1. hexagonal lanthana, +2% equibiaxial strain in (11-20): PBEsol calculated band gap 3.7 eV; vs observed: unstrained La2O3 (P-3m1): band gap 5.7 eV
2. ruthenium gallium boride Ru3Ga2B2 (space group Cmmm), uniaxially strained by +2.4% along [001]: optPBE-vdW calculated band gap 0.0 eV
3. calcium indium aluminum selenide CaInAlSe4 (space group I-4), +2% equibiaxial strain in (100): PBEsol calculated band gap 2.2 eV
4. Cs2CaClI3 (space group Immm): BEEF-vdW calculated band gap 4.0 eV
5. NaGaSTe (space group Ima2), under an applied pressure of 4.5 GPa: LDA calculated band gap 1.0 eV
6. Hg2SnS2Te (space group P3m1): HSE06 calculated band gap 0.0 eV
7. PdSBr (space group C2/m): HSE06 calculated band gap 1.4 eV
8. Li-Mg compound Li3Mg (space group Fm-3m): HSE06 calculated band gap 0.0 eV
9. hafnium nickel carbide HfNiC2 (space group P4/nmm): HSE06 calculated band gap 0.0 eV
10. TmAgSe2 (space group P-421m): r2SCAN calculated band gap 0.0 eV
11. U-Fe-Ga compound UFeGa5 (space group P4/mmm): AM05 calculated band gap 0.0 eV; vs observed: band gap 0 eV (a metal, no gap)
12. Ti7CoCu8 (space group Pmm2), +3% uniaxial strain along [001]: r²SCAN-L calculated band gap 0.0 eV